Calculated properties

r²SCAN run on alpha-Co (P6_3/mmc), +2% uniaxial strain parallel to [1-100] (remark: doubtful: the result may have an error that comes from the set-up or the analysis) finished: lowest optical phonon at the zone centre (negative if imaginary) = -266.9 cm⁻¹
mBJ run on B3 MgTe finished: calculated band gap = 3.48 eV [experiment: band gap 3.6 eV]
PET-OMat-S (machine-learned potential) run on orthorhombic Mo2Sn3Sb (Fmm2) finished: bulk modulus = 116 GPa
LAK run on rhombohedral Sc2Ru3Ni (R-3m) finished: density of states within about 0.2 eV of the Fermi level = 0.560 states/eV per atom